r²SCAN gives HfNbO4 (Pmmn) an E_f of -3.14 eV/atom.

GGA-PBEsol gives PbPd3Se4 (Pmmm) a density of electronic states g(E) within roughly 0.2 eV on either side of the Fermi level of 0.414 states/eV per atom.

r²SCAN gives ordered Ga0.4Al0.6 (Immm) a density of electronic states g(E) within roughly 0.2 eV on either side of the Fermi level of 0.362 states/eV per atom.

GGA-PBE predicts that a 2D sheet of ScTeCl (in-plane εxx = εyy = +3%) (remark: without LO-TO splitting) has a maximum zone-center phonon frequency (no LO-TO splitting) of 271 cm⁻¹.

rev-vdW-DF2 predicts that ordered Hf0.5Zr0.5Cl4 (P2) ((001) in-plane biaxial strain of +1.5%) has an E(ε) − E(0) of 1.285 meV per atom and a mean biaxial stress (tension positive) of 0.495 GPa.

GGA-PBE predicts that ordered Cd0.5Zn0.5In2O4 (F-43m) has a Poisson's ratio (Voigt–Reuss–Hill average) of 0.332, a longitudinal sound speed in the polycrystalline material of 5.459 km s⁻¹, a shear sound speed (polycrystalline) of 2.740 km s⁻¹ and an elastic Debye temperature θD of 380.5 K.

MACE-MPA-0 (machine-learned potential) predicts that Ga8P3NAs4 (R3m) ((0001) in-plane biaxial strain of -0.75%) has an E(ε) − E(0) of 1.140 meV per atom and a mean biaxial stress (tension positive) of -1.168 GPa.

GGA-PBEsol predicts that GeSi2 (P-3m1) (+2.4% uniaxial strain along [1-100], other dimensions held) has an avg. NN distance rNN of 2.374 Å, a shortest bond length from Ge to its first coordination sphere of 2.404 Å and a largest Ge–ligand distance in the first coordination shell of 2.465 Å.

r²SCAN predicts that a 2D sheet of WSeTe (in-plane εxx = εyy = +2.4%) has a computed band gap Eg of 1.07 eV.

LDA predicts that 4H-ZnS (P63mc) (+1.5% biaxial strain in the (0001) plane) has a lattice parameter along the a axis of 3.804 Å, a length of lattice vector c of 12.16 Å, a crystallographic density Dx of 4.248 g/cm³, an avg. NN distance rNN of 2.304 Å, a shortest bond length from Zn to its first coordination sphere of 2.301 Å and a largest Zn–ligand distance in the first coordination shell of 2.317 Å. When unstrained ZnS (4H, P63mc) is measured, a = 3.82, c = 12.48 Å. When unstrained ZnS (wurtzite, P63mc) is measured, the density is 4.102 g/cm³.

GFN1-xTB (tight binding) gives MoSSe (P3m1) (remark: doubtful: it relaxed to a cell whose proportions differ from the given one's by over 8%) a volume per atom of 19.0 A^3/atom.

MACE-MPA-0 (machine-learned potential) gives ordered Sc0.8In0.2N (R-3m) ((0001) in-plane biaxial strain of +1.6%) an E(ε) − E(0) of 8.233 meV per atom and a mean biaxial stress (tension positive) of 6.838 GPa.

GGA-PBE predicts that wurtzite CdS ((0001) in-plane biaxial strain of +2%) has a volume per atom of 26.5 A^3/atom. In experiments on unstrained CdS (P63mc), the volume is 25.12 Å³/atom (diffraction).

MACE-MPA-0+D3(BJ) (machine-learned potential) predicts that ordered Ga0.5Al0.5Sb (Cm) has a bulk elastic modulus of 58 GPa.

LDA predicts that zinc-blende FeN (F-43m) (remark: doubtful) has a density of electronic states g(E) within roughly 0.2 eV on either side of the Fermi level of 0.630 states/eV per atom and a ⟨vF⟩ of 3.785 10⁵ m/s.

GGA-PBEsol predicts that ordered Si2.5Ge0.5N4 (Pm) (+1.5% uniaxial deformation along [100], cell otherwise fixed) (remark: doubtful) has an E(ε) − E(0) of 2.688 meV per atom.